AgCu3Ni2Sn2 [Pmm2]
functional: r2SCAN meta-GGA
D(E) averaged from about 0.2 eV below to about 0.2 eV above EF: 0.419 states/eV per atom

rhombohedral Ni4AgCuSn2 [R-3m, No. 166], (0001) plane strained biaxially by -1.6%
functional: GGA-PBE
lattice parameter along the a axis: 4.232 Å
c: 21.52 Å
volumetric mass density: 9.602 g/cc
avg. NN distance rNN: 2.574 Å
shortest Sn nearest-neighbour distance: 2.563 Å
first-shell Sn bond distance (max.): 3.039 Å

cubic ruthenium metal [Fm-3m, No. 225]
functional: GGA-PBEsol
V/N: 13.5 A^3/atom
measured: Ru (P63/mmc): volume = 13.57 Å³/atom (diffraction)

orthorhombic ordered GaP0.5As0.5 [Pmn21, No. 31]
functional: r2SCAN meta-GGA
speed of sound (shear waves, polycrystal): 3.338 km s⁻¹
Debye characteristic temperature from elastic data: 396.4 K

perovskite calcium manganate [Pnma, No. 62], collinear AFM, moments changing sign from one (010) plane to the next
functional: mBJ
highest spin magnetic moment among all atomic sites: 2.490 Bohr magnetons
measured: CaMnO3 (perovskite, Pnma): ordered moment = 2.7 μB (for Mn, 97% of Mn as Mn4+)

2H-cuprous aluminate, (0001) plane strained biaxially by +1.2%
functional: PET-MAD-S 1.6 (machine-learned potential)
V/N: 10.1 A^3/atom
measured: unstrained CuAlO2 (P63/mmc): volume = 9.99 Å³/atom (diffraction)

TiCrCo4 [F-43m], -0.75% biaxial strain in the (001) plane
functional: GGA-PBE
volumetric mass density: 7.713 g/cc
avg. NN distance rNN: 2.455 Å
shortest Cr nearest-neighbour distance: 2.731 Å
first-shell Cr bond distance (max.): 2.863 Å
lattice strain perpendicular to the (001) planes: 0.552 %

trigonal WMo3S3Se5 [P3m1, No. 156]
functional: DFT-LDA
calculated direct band gap: 1.149 eV

Gd5Sn2Ge2 [Cmce]
functional: PBE+U
highest spin magnetic moment among all atomic sites: 7.050 Bohr magnetons

MnCrF4 [Cmmm]
functional: r2SCAN meta-GGA
remark: doubtful: it includes the strain energy of another functional's geometry
ΔHf: -2.77 eV per atom

monoclinic Au2CuSn3 [C2/m, No. 12]
functional: BLYP
remark: without LO-TO splitting
highest Γ-point phonon frequency: 174 1/cm

eta2-AlCu, (100) plane strained biaxially by -2.4%
functional: PET-MAD-S 1.6 (machine-learned potential)
elastic strain energy: 11.74 meV/atom
mean biaxial stress (tension positive): -5.674 GPa